## PtCu2 (space group No. 139)
MEAM (force field) results
remark: doubtful: it relaxed to a cell whose proportions differ from the given one's by over 8%
volume per atom: 13.0 Å^3/atom

## NiAs-type VP
DFT (PBE) results
volume per atom: 13.4 Å^3/atom
measured: volume 13.62 Å³/atom (diffraction)